| Formula | Symmetry | Case | Functional | Remark | Result | measured |
|---|---|---|---|---|---|---|
| low-temperature Li3AsO4 | - | - | HSE06@PBE | - | calculated band gap Eg 6.05 eV | - |
| (0 1 0)-oriented PtPdSe4 surface | P21/c, No. 14 | 11.8 Å film | DFT-PBE | - | electron affinity χ 4.39 eV | - |
| SiGe | Ama2 | (100) surface, 3.9 Å film, hydrogen-capped | DFT-PBEsol | - | E_vac − E_VBM 4.98 eV | - |
| AgAl5 | P2/m, No. 10 | - | EAM (force field) | - | min. optical phonon freq. at Γ (imag. as negative) 79.95 cm^-1 | - |
| WMo2 | P-3m1 | Zr substituting for W, 25% Zr | DFT-r2SCAN | - | lattice parameter along the a axis 4.500 Å; c 2.764 Å; mean dopant-site bond length (CN = 8) 2.794 Å; volume change per atom 2.383 % | - |
| (10-10)-oriented alpha-quartz SiO2 surface | - | 10.0 Å film | PW91 | - | calculated minimum vertical band gap 3.951 eV | bulk SiO2 (P42/mnm): optical gap = 8.75 eV (single crystal, 290 K, optical absorption threshold) |
| ZrPtS2Se2 | Pm, No. 6 | 2D form, 1 layer | r2SCAN+D3(BJ) | doubtful | electron affinity χ 4.97 eV | - |
| W2CoB2 | Immm | (100) surface, 9.5 Å film | DFT-PBE | - | vacuum work function 4.75 eV | - |